DFT results

Formula; Symmetry; Case; Theory; Remark; Result; observed
Bi₄Sb₂S₂Te₇; -; sheet; DFT-HSE06; -; "calculated maximum gap around the Fermi energy 1.185 eV; calculated electronic gap between occupied and empty levels 1.185 eV"; -
Ni2SiO4; Fd-3m; Se substituting for Ni, 1 in 8; RS-DDH; -; "calculated maximum gap around the Fermi energy 2.659 eV; calculated electronic gap between occupied and empty levels 2.659 eV; total magnetic moment per cell 14 μ_B; largest local magnetic moment (spin contribution) 1.722 μ_B"; -
In₃Cs; F222; -; DFT-HSE06; -; "calculated maximum gap around the Fermi energy 0.214 eV; calculated electronic gap between occupied and empty levels 0.214 eV"; -
IrCsS₂; P6₃/mmc; neutral point defect V_{S}, 32 atoms per supercell; DFT-HSE06; -; "calculated maximum gap around the Fermi energy 1.512 eV; calculated electronic gap between occupied and empty levels 1.512 eV"; -
delafossite AgInO2; R-3m; -; DFT-HSE06; -; "calculated maximum gap around the Fermi energy 1.631 eV; calculated electronic gap between occupied and empty levels 1.631 eV"; band gap = 2.1 eV (3-layer polytype, powder, diffuse reflectance)
platinum diselenide; -; point defect Cl_{Se} in a sheet, 12.5% Cl substitution; DFT-HSE06; -; "calculated maximum gap around the Fermi energy 1.310 eV; calculated electronic gap between occupied and empty levels 0.000 eV"; -
ilmenite-type zinc metasilicate; R3̄; -; LAK; -; "calculated maximum gap around the Fermi energy 4.981 eV; calculated electronic gap between occupied and empty levels 4.981 eV"; -
CuInCl4; I-4; Al substituting for In, 20% Al; DD-r²SCANH; doubtful; calculated maximum gap around the Fermi energy 4.213 eV; -